First-principles data

compound  symmetry  case  functional  result  expt.
V3Co4Ge2Si2  #71  -  MACE-MPA-0 (machine-learned potential)  arithmetic mean of the Voigt and Reuss shear moduli 73.35 GPa; E_VRH 193.4 GPa; Hill-averaged Poisson ratio 0.319; polycrystalline P-wave velocity 6.239 km s⁻¹; transverse sound velocity v_t of the polycrystalline aggregate 3.220 km s⁻¹; Debye temperature derived from elastic moduli 461.4 K  -
FrK2Ag3Sb2  R-3m  -  PET-MAD-S 1.6 (machine-learned potential)  arithmetic mean of the Voigt and Reuss shear moduli 10.38 GPa; E_VRH 26.58 GPa; elastic constant C11 31.92 GPa; elastic constant C12 13.71 GPa; elastic constant C13 14.62 GPa; elastic constant C33 31.79 GPa  -
MgCo2AsP  #8  -  PET-OMat-S (machine-learned potential)  arithmetic mean of the Voigt and Reuss shear moduli 40.91 GPa; E_VRH 110.5 GPa; frequency of the highest optical mode at Γ in the computed cell 454.4 cm^-1; energy relative to the I4mm ordering 1.242 meV atom⁻¹; Hill-averaged Poisson ratio 0.351; polycrystalline P-wave velocity 5.536 km s⁻¹  -
BaTiRuO6  #163  -  SevenNet-0 (machine-learned potential)  arithmetic mean of the Voigt and Reuss shear moduli 23.49 GPa; E_VRH 63.78 GPa; frequency of the highest optical mode at Γ in the computed cell 654.0 cm^-1; energy relative to the P312 ordering -0.271 meV atom⁻¹; Hill-averaged Poisson ratio 0.358; polycrystalline P-wave velocity 4.778 km s⁻¹  -
LiBiO2  #11  -  rev-vdW-DF2  arithmetic mean of the Voigt and Reuss shear moduli 27.40 GPa; E_VRH 68.69 GPa; Hill-averaged Poisson ratio 0.253; polycrystalline P-wave velocity 3.442 km s⁻¹; transverse sound velocity v_t of the polycrystalline aggregate 1.979 km s⁻¹  -
Zr2CoNiSi2  #166  -  PET-OMat-S (machine-learned potential)  arithmetic mean of the Voigt and Reuss shear moduli 37.02 GPa; E_VRH 101.3 GPa; elastic constant C11 175.7 GPa; elastic constant C12 110.4 GPa; elastic constant C13 104.6 GPa; elastic constant C33 170.5 GPa  -
Pb3Sn3S2Se4  P-3m1  -  PBEsol  arithmetic mean of the Voigt and Reuss shear moduli 31.78 GPa; E_VRH 80.42 GPa; elastic constant C11 97.51 GPa; elastic constant C12 28.75 GPa; elastic constant C13 44.82 GPa; elastic constant C33 82.06 GPa  -
CO2  #136  P41212 before optimization  rVV10  arithmetic mean of the Voigt and Reuss shear moduli 4.57 GPa; E_VRH 11.89 GPa; ΔE relative to Pbcn -5.57 meV atom⁻¹; Hill-averaged Poisson ratio 0.300  CO2 (Pa-3): Poisson's ratio = 0.26 (80 K); CO2 (solid, Pa-3): Young's modulus = 13.12 GPa (80 K)